1. trigonal YZrSnC in No. 164, keeping the ScZrSnC lattice: WC N(E) within ~0.2 eV of EF 0.355 states/eV per atom
2. orthorhombic La2CuPS5 in No. 46: DFT-PBEsol (remark: doubtful) CBM effective mass 0.55 m0
3. monoclinic La4SeS3Cl4 in No. 6: DFT (LDA) (remark: doubtful: it includes the strain energy of another functional's geometry) E_f -2.43 eV per atom
4. Li3TaO4 in C2/m, -3% biaxial strain in the (001) plane: PET-MAD-S 1.6 (machine-learned potential) ΔE vs. the undeformed cell 12.78 meV per atom, mean in-plane stress σ∥ (positive = tensile) -7.842 GPa
5. tetragonal LaCuSb in No. 109, keeping the LaPtSb lattice: DFT-HSE06 N(E) within ~0.2 eV of EF 0.515 states/eV per atom
6. rhombohedral RbBa2O6At in No. 148: LAK (remark: doubtful: it includes the strain energy of another functional's geometry) E_f -1.89 eV per atom
7. rhombohedral Mg2HgZn2Te5 in No. 160, shear strain of +4.5% between the [0001] and [11-20] directions: DFT-PBEsol lowest ω_opt(Γ) (< 0 if imaginary) 15.22 cm^-1
8. tetragonal VSb2 (vanadium diantimonide) in No. 140, biaxial ε∥ = -2%, (110) plane: PET-OMat-S (machine-learned potential) ΔE vs. the undeformed cell 10.02 meV per atom, mean in-plane stress σ∥ (positive = tensile) -4.260 GPa
9. cubic Sn6SiO8 in No. 216, pressurized to 2.5 GPa: DFT-HSE06 (remark: without LO-TO splitting) highest-frequency Γ mode without LO–TO splitting 868 cm^-1
10. monoclinic Sc3HfTi2P6 in No. 12: PET-OMAD-S (machine-learned potential) shear modulus (VRH average) 70.02 GPa, aggregate Young's modulus Y (VRH) 175.3 GPa, Poisson's ratio νH in the Hill approximation 0.252, polycrystalline P-wave velocity 6.561 km/s, transverse elastic wave velocity in the polycrystal 3.779 km/s, Debye characteristic temperature from elastic data 487.9 K
11. Ga4Sb3P in P-43m, -1.5% uniaxial strain along [111]: DFT-PBEsol lowest ω_opt(Γ) (< 0 if imaginary) 55.06 cm^-1
12. SrAuSn in P63/mmc: DFT-HSE06 calculated band-gap energy 0.00 eV
13. tetragonal Ba2VO4 in No. 139, biaxial ε∥ = +2%, (100) plane: DFT-HSE06 net spin moment 0.14 μB per atom
14. trigonal GaAl5As5Sb in No. 156: DFT-HSE06 calculated band-gap energy 0.95 eV
15. AlGa3Se4F4 in P3m1: PET-MAD-S 1.6+D3(BJ) (machine-learned potential) bulk modulus 32 GPa
16. orthorhombic AgAlC4P2N2 in No. 35: DFT-PBEsol theoretical density 1.674 g/cm^3, mean nearest-neighbour (NN) spacing 1.496 Å, unit-cell parameter a 8.537 Å, lattice parameter b 9.809 Å, unit-cell edge length c 6.463 Å, average distance from the Al site to its 4 nearest neighbors 1.967 Å
17. orthorhombic Ca2Y2AgAuTe6 in No. 38: BEEF-vdW hole effective mass (harmonic mean over directions) 0.380 m0, CaYAgTe3–CaYAuTe3 mixing energy (Cmcm endmembers as reference) -0.345 meV per atom
18. tetragonal KGaSnS4 in No. 82, biaxial ε∥ = +0.75%, (001) plane: CAM-B3LYP calculated direct band gap 6.159 eV; vs experiment: unstrained KGaSnS4 (cubic, Pa-3): band gap 2.1 eV
19. orthorhombic Ta2Pd in No. 69: DFT-HSE06 N(E) within ~0.2 eV of EF 0.690 states/eV per atom, ⟨vF⟩ 5.080 10⁵ m/s
20. monoclinic MgV2O6 (magnesium metavanadate) in No. 12, biaxial ε∥ = +0.8%, (001) plane: DFT-PBEsol (remark: doubtful: this method may have relaxed the cell to another structure than the given one) ε(0) 12.1
21. orthorhombic CaGa2Se2Te2 in No. 66: DFT-PBEsol shear modulus (VRH average) 16.39 GPa, aggregate Young's modulus Y (VRH) 42.28 GPa, Poisson's ratio νH in the Hill approximation 0.290, polycrystalline P-wave velocity 3.293 km/s, transverse elastic wave velocity in the polycrystal 1.790 km/s
22. half-Heusler TaIrGe: DFT (LDA) (remark: doubtful: it includes the strain energy of another functional's geometry) E_f -0.59 eV per atom
23. trigonal Y2InAlN4 in No. 156: DFT-r2SCAN theoretical density 4.992 g/cm^3, mean nearest-neighbour (NN) spacing 2.088 Å, unit-cell parameter a 3.607 Å, unit-cell edge length c 11.09 Å, average distance from the Y site to its 4 nearest neighbors 2.221 Å
24. C54 titanium digermanide: DFT (LDA) atomic volume 15.1 Å³/atom; vs experiment: volume 15.97 Å³/atom (diffraction)
25. tetragonal AuCu2VSe4 in No. 111: PBEsol+U atomic volume 23.0 Å³/atom
26. Ta2Nb2S7Se in P3m1: rVV10 elastic stiffness constant C33 53.79 GPa, elastic stiffness constant C44 14.39 GPa, Poisson's ratio νH in the Hill approximation 0.237
27. monoclinic Sr4MgCdP2As2 in No. 6: r2SCANh calculated direct band gap 1.764 eV
28. orthorhombic CaAuAs in No. 36: DFT-r2SCAN (remark: doubtful) atomic volume 22.4 Å³/atom
29. Ti2VPd3Ge3 in Amm2: PET-OMAD-S (machine-learned potential) (remark: not the ground state; without LO-TO splitting) highest-frequency Γ mode without LO–TO splitting 270 cm^-1
30. orthorhombic CaVO3 in No. 63: DFT-r2SCAN (remark: without LO-TO splitting) highest-frequency Γ mode without LO–TO splitting 942 cm^-1
31. triclinic CaMg3Ta2N6 in No. 1: DFT-PBEsol CBM effective mass 1.21 m0
32. trigonal Ni2In2Sb in No. 164: MACE-MPA-0 (machine-learned potential) bulk modulus 85 GPa